Simulation summary

We ran r2SCAN on Al₃Cu₂Ni₂ (R3m, no. 160) and found that its mean atomic volume is 12.7 Å³ per atom.
When CoTa₅ (C2/m, no. 12) is calculated with EAM (force field), the mean atomic volume is 16.8 Å³ per atom.
We ran PBEsol on Nb₂TaHfC₄ (R3m, no. 160) and found that its mean atomic volume is 11.3 Å³ per atom.
We ran r2SCAN on cubic trivanadium silicide and found that its mean atomic volume is 12.8 Å³ per atom. In the lab, it shows a volume of 13.03 Å³/atom (diffraction).
We ran HISS on SrCaAg4Al4 (Imma) and found that its mean atomic volume is 21.7 Å³ per atom.
We ran PET-OMat-S (machine-learned potential) on InGaAl3Sb5 (Imm2) and found that its mean atomic volume is 31.4 Å³ per atom.
We ran PBEsol on Zn₄Rh₂Y (P4₂/mnm, no. 136) and found that its mean atomic volume is 15.9 Å³ per atom.
When CuBaSb (P6₃/mmc, no. 194) is calculated with PBEsol, the mean atomic volume is 28.0 Å³ per atom.
We ran PBEsol on V5Re6Si (Cmmm) and found that its mean atomic volume is 13.5 Å³ per atom.
When Ru₃Ta₂Ca (P4/mmm, no. 123) is calculated with HSE12s, the mean atomic volume is 17.0 Å³ per atom.
When Pd₆NbTa (P6̄m2, no. 187) is calculated with PBEsol, the mean atomic volume is 15.0 Å³ per atom.
We ran HSE06 on PbF₃ (I4/mmm, no. 139) and found that its mean atomic volume is 22.9 Å³ per atom.
We ran MACE-MPA-0 (machine-learned potential) on pyrochlore lutetium titanate and found that its mean atomic volume is 11.5 Å³ per atom.
When Cu₁₂AlLi₃ (Im3̄m, no. 229) is calculated with SevenNet-l3i5 (machine-learned potential), the mean atomic volume is 12.1 Å³ per atom.
When Y2SSe2 (Immm) is calculated with PBEsol, the mean atomic volume is 26.8 Å³ per atom.
We ran PET-OMat-S+D3(BJ) (machine-learned potential) on PtIBrCl (C2, no. 5) and found that its mean atomic volume is 27.9 Å³ per atom.